DFT results

compound; symmetry; case; measured; theory; theoretical smallest direct gap [eV]
CuAu-ordered InGaP2; -; -; Ga0.5In0.5P (alloy, F-43m): band gap 1.9 eV (298 K, direct, random alloy (disordered Ga/In)); HSE03; 1.674
NbFeSb; F-43m; -; -; GW (G₀W₀@PBE); 0.854
CdZnSe2; R3m; -; CdZnSe2 (alloy, F-43m): band gap 2.1 eV (experimental value quoted from Adachi's 2009 compilation); HSE06@PBE; 1.581
SiGe; Pmma; -0.5% biaxial strain in the (001) plane; -; GW (G₀W₀@PBE); 1.092
CdZnO2; P-4m2; -; -; HSE06; 1.450
Ruddlesden-Popper Sr2TiO4; I4/mmm; -; -; GW (G₀W₀@PBE); 4.014
zinc-blende BeSe; F-43m; -1.5% uniaxial strain along [111]; unstrained BeSe (zincblende, F-43m): smallest direct gap 5.5 eV (direct gap at zone centre); GW (G₀W₀@PBE); 5.738
YAlN2; P3m1; +2% biaxial strain in the (0001) plane, other dimensions held; -; GW (G₀W₀@PBEsol); 3.065